Benchmark for TeO2 (P41212)

Volume. Experiment gives 14.70 Å³/atom (diffraction). Calculations give 16.85 Å³/atom with r2SCAN+rVV10.

Direct gap. In the lab it is 3.79 eV (smallest direct gap, alpha-TeO2 (paratellurite), powder, diffuse reflectance spectroscopy). Calculations give 3.87 eV with r2SCAN+rVV10 and 4.83 eV with hybrid DFT (HSE06).

Cohesive energy. In the lab it is 241.8 kcal/mol, or 3.495 eV per atom and 3.57 eV per atom (heats of formation). Calculations give 3.84 eV/atom with r2SCAN+rVV10 and 3.71 eV/atom with DFT (r2SCAN).

Formation energy. Measurements give -322.7 kJ/mol, or -1.115 eV per atom (formation enthalpy). Calculations give -1.101 eV/atom with r2SCAN+rVV10, -0.95 eV/atom with hybrid DFT (HSE06) and -1.057 eV/atom with DFT (r2SCAN).

Density. Measurements give 5.9 g/cm³ (paratellurite, single crystal, 293 K), 6 g/cm³ (α (paratellurite), single crystal) and 5.75 g/cm³. Calculations give 5.24 g/cm³ with r2SCAN+rVV10 and 5.05 g/cm³ with DFT (r2SCAN).

Band gap. Experiment gives 3.69 eV (optical gap, from a Tauc plot for an indirect gap, at room temperature, by diffuse reflectance, on a powder). Calculations give 5.47 eV with DD-r2SCANH with spin-orbit coupling, 3.77 eV with r2SCAN+rVV10, 5.16 eV with G0W0 with spin-orbit coupling, 4.62 eV with hybrid DFT (HSE06) and 3.80 eV with DFT (r2SCAN).

Electronic dielectric constant. In the lab it is 5.38 (alpha, tetragonal paratellurite, single crystal, along c, 300 K, FT-IR reflectance). Calculations give 4.2 with DFT (r2SCAN).